Within hybrid DFT (HSE06), TiVCSi (P-3m1) (-2.4% uniaxial strain along [0001]) is found to have a calculated band gap of 0.00 eV. Na3BiSe4 (C2/m) (keeping the Ag3BiSe4 lattice) was studied in hybrid DFT (HSE06), where its calculated band gap equals 0.00 eV. MgMn7S4Se4 (P3m1) was studied in hybrid DFT (HSE06) (remark: not the ground state), where its calculated band gap equals 1.87 eV. SrHg2P2 (P-3m1) was studied in DFT (PBEsol), where its calculated band gap equals 0.00 eV. BePb5S4Te2 (P3m1) was studied in hybrid DFT (HSE06), where its calculated band gap equals 1.18 eV. NaS (Cmce) (shear strain of +0.75% between the [100] and [010] directions) was studied in hybrid DFT (HSE06), where its calculated band gap equals 2.91 eV. MgSn2As2 (R-3m) was studied in hybrid DFT (HSE06), where its calculated band gap equals 0.00 eV. V3Zn (Pm-3m) was studied in DFT (r2SCAN), where its calculated band gap equals 0.00 eV. Within WC, β-MoSi2 (P6222) (-0.5% uniaxial strain along [11-20]) (remark: doubtful: the gap is so narrow that the bands may be crossed or inverted) is found to have a calculated band gap of 0.04 eV. When Gd2O2S (P-3m1) is measured, the optical gap is 4.6 eV (roughly, at an unstated temperature). hexagonal Gd2O2S (P-3m1) was studied in DFT (r2SCAN), where its calculated band gap equals 3.00 eV. BaIrPb (P4/nmm) was studied in HSEsol, where its calculated band gap equals 0.00 eV. Within DFT (PBEsol), NbFe4Rh (F-43m) (spin-parallel state) is found to have a calculated band gap of 0.00 eV. Within HISS+SOC, Ir4AgCu (Amm2) (uniaxially strained by -2.4% along [010]) is found to have a calculated band gap of 0.00 eV. Within PBEsol+DMFT, VMo2S4 (C2/m) is found to have a calculated band gap of 0.00 eV. C4H4FN3O (P2_1/c) (under 2 GPa) was studied in HSE06+D3, where its calculated band gap equals 4.09 eV. Within hybrid DFT (HSE06), Cd3Be5Te8 (R3m) is found to have a calculated band gap of 2.01 eV.